| compound | space group | system | measured | theory | remark | result |
|---|---|---|---|---|---|---|
| CaMgNCl | I-4m2 | - | - | WC | - | cell volume per atom 16.9 Å3/atom |
| LaTiO2Te | P4/mmm | - | - | PW91+U | - | cell volume per atom 19.4 Å3/atom |
| shandite Ni$_{3}$Sn$_{2}$S$_{2}$ | - | at a pressure of 20 GPa | - | rev-vdW-DF2 | - | electronic DOS in a window of about ±0.2 eV centered on the Fermi energy 0.464 states/eV per atom |
| Ga8P5N2Sb | R3m | - | - | PET-OMAD-S (machine-learned potential) | - | lowest q = 0 optical phonon frequency ν$_{opt}$ (minus sign if imaginary) 30.12 cm-1 |
| Ba6Gd2Al4O15 | C2 | - | - | PBE+U | - | cell volume per atom 16.3 Å3/atom |
| Lu$_{2}$O$_{3}$ | R3m, rhombohedral | - | Lu2O3 (I213): volume 14.02 Å³/atom (diffraction) | PET-OMat-S+D3(BJ) (machine-learned potential) | - | cell volume per atom 13.9 Å3/atom |
| 9R-BaMnO$_{3}$ | - | - | - | MACE-MPA-0 (machine-learned potential) | not the ground state | energy relative to the P63cm phase 14.23 meV/atom |
| Rb2NaAlF6 | Fm-3m | on the lattice of K2NaAlF6 | - | PBE+D3(BJ) | doubtful | m$_{h}$* (harmonic average over directions) 3.959 m_e |